rhombohedral bismuth orthoborate [R-3c, #167]
functional: hybrid DFT (HSE06)
calculated least direct gap: 4.46 eV

tetragonal Li2CaCeF8 [I-4, #82]
functional: hybrid DFT (HSE06)
calculated least direct gap: 4.86 eV

cubic LiHfAuZn [F-43m, #216]
functional: DFT (r2SCAN)
calculated least direct gap: 1.27 eV

SiCl2 [Pnma]
functional: hybrid DFT (HSE06)
calculated least direct gap: 2.93 eV

monoclinic LiLa2O2(PO4) [P2/c, #13]
functional: hybrid DFT (HSE06)
calculated least direct gap: 6.38 eV

LiBe2AlS4 [I-4]
functional: DFT (r2SCAN)
calculated least direct gap: 3.59 eV

triclinic Na5Ir2(HF2)F10 [P-1, #2], without spin polarization
functional: DFT (r2SCAN)
calculated least direct gap: 1.99 eV

trigonal PbLaSbO6 [P312, #149]
functional: DFT (r2SCAN)
calculated least direct gap: 2.83 eV

Hg2AsBr [Pmma]
functional: hybrid DFT (HSE06)
calculated least direct gap: 1.22 eV

stolzite (lead tungsten oxide)
functional: hybrid DFT (HSE06)
calculated least direct gap: 4.71 eV
density: 8.25 g/cm³
energy above competing phases: -53 meV/atom
experimental value: optical gap = 3.8 eV (Urbach fit of room-temperature absorption edge), density = 8.23 g/cm³ (tetragonal)

orthorhombic KH2Cl3 [Imm2, #44]
functional: hybrid DFT (HSE06)
calculated least direct gap: 7.08 eV

hexagonal Er3CuSiS7 [P63, #173]
functional: hybrid DFT (HSE06)
remark: 4f levels left out
calculated least direct gap: 3.10 eV

Mg4SbBr5 [C2/m]
functional: hybrid DFT (HSE06)
calculated least direct gap: 1.25 eV

trigonal K3Lu(AsO4)2 [P-3m1, #164]
functional: DFT (r2SCAN)
calculated least direct gap: 4.74 eV

BiMg2O2(PO4) [Pnma]
functional: hybrid DFT (HSE06)
calculated least direct gap: 5.08 eV
calculated band gap with spin-orbit coupling: 4.64 eV

monoclinic Cs2KSc3Zr2S10 [Cm, #8]
functional: hybrid DFT (HSE06)
calculated least direct gap: 2.78 eV

monoclinic LiCuO2 [C2/m, #12]
functional: hybrid DFT (HSE06)
calculated least direct gap: 2.81 eV

monoclinic gallium sesquitelluride [Cc, #9]
functional: hybrid DFT (HSE06)
calculated least direct gap: 1.58 eV
calculated band gap with spin-orbit coupling: 1.17 eV
experimental value: Ga2Te3 (F-43m): band gap = 1.1 eV (298 K)

orthorhombic LiBe2(BO3)F2 [Ccc2, #37]
functional: r2SCAN+rVV10
calculated least direct gap: 6.81 eV

hexagonal Li2O2 [P63/mmc]
functional: hybrid DFT (HSE06)
calculated least direct gap: 4.68 eV
density: 2.38 g/cm³
experimental value: optical gap = 3.0 eV (powder, 295 K, UV/Vis diffuse reflectance), density = 2.31 g/cm³

monoclinic RbAg2Sc3Te6 [C2/m, #12]
functional: hybrid DFT (HSE06)
calculated least direct gap: 1.32 eV

RbTaMoO6 [P41]
functional: DFT (r2SCAN)
calculated least direct gap: 3.22 eV

monoclinic mercuric molybdate [C2/c, #15]
functional: hybrid DFT (HSE06)
calculated least direct gap: 4.04 eV
density: 7.05 g/cm³
energy above competing phases: -28 meV/atom

cubic CsAgPdCl6 [F-43m, #216]
functional: hybrid DFT (HSE06)
calculated least direct gap: 1.29 eV
density: 3.61 g/cm³
energy above competing phases: 95 meV/atom